Computed values

formula; symmetry; system; theory; remark; result; measured
Pb2Ge3Si3; Amm2, no. 38; -; HSE06 hybrid DFT; -; formation enthalpy 0.27 eV per atom; -
BiLiRb2; Cmcm, no. 63; -; r2SCAN meta-GGA; -; "mass per unit volume 3.864 g/cm³; mean distance to the closest neighbouring atom 3.262 Å; cell parameter a 11.24 Å; b-axis length 8.938 Å; c 6.621 Å; mean bond length between the Li site and its 2 nearest neighbours 2.754 Å"; -
Zn4MgSeTe4; Imm2, no. 44; -; r2SCAN meta-GGA; -; calculated band gap 1.90 eV; -
HgI2Br; P1, no. 1; -; PET-MAD-S 1.6+D3(BJ) (machine-learned potential); -; "Hill shear modulus 5.26 GPa; isotropic Young's modulus in the Voigt–Reuss–Hill (VRH) scheme 13.51 GPa; frequency of the highest optical mode at Γ in the computed cell 230.2 cm-1; ν_VRH 0.285"; -
layered perovskite TiSr2O4; -; biaxial ε∥ = +1.5%, (110) plane; rigid-ion Morse (force field); without LO-TO splitting; highest-frequency Γ mode without LO–TO splitting 693 cm-1; unstrained TiSr2O4 (I4/mmm): highest zone-centre phonon = 578 cm⁻¹ (powder, Raman)
Ru2O3; C2/c, no. 15; at the lattice parameters of Nb2O3; GGA-PBEsol; -; DOS near EF (about ±0.2 eV) 0.672 states/eV per atom; -
Nb2ZrTiSi2; I4mm, no. 107; -; MACE-MPA-0 (machine-learned potential); -; "Hill shear modulus 65.37 GPa; isotropic Young's modulus in the Voigt–Reuss–Hill (VRH) scheme 170.9 GPa; elastic modulus C11 205.2 GPa; elastic modulus C12 170.7 GPa; elastic modulus C13 80.70 GPa; elastic modulus C33 257.4 GPa"; -
WFeSr2O6; Fm-3m, no. 225; -; PBEsol+DMFT; -; "maximum dynamically screened moment of a d shell in the paramagnetic state 3.802 μ_B; maximum equal-time d-shell moment 3.842 μ_B"; -